Calculated properties

compound  symmetry  case  theory  result  experiment
trigonal BaSi2  P-3m1, No. 164  uniaxial strain ∥ [11-20]: -0.8%  vdW-DF-C09  volume per atom 25.0 Å3/atom  unstrained BaSi2 (P-3m1): volume = 25.20 Å³/atom (diffraction)
CuLaSe3  R-3c, No. 167  -  MACE-MPA-0 (machine-learned potential)  volume per atom 22.4 Å3/atom  -
BaCo4P8Sr  P4/mmm, No. 123  +2% isotropic strain within the (001) plane  DFT (LDA)  density of states within about 0.4 eV of the Fermi energy 0.545 states/eV per atom; average in-plane stress (tensile positive) 4.523 GPa  -
CoGe2HfNb  C2/m, No. 12  +1% isotropic strain within the (001) plane  MACE-MPA-0 (machine-learned potential)  volume per atom 16.0 Å3/atom  -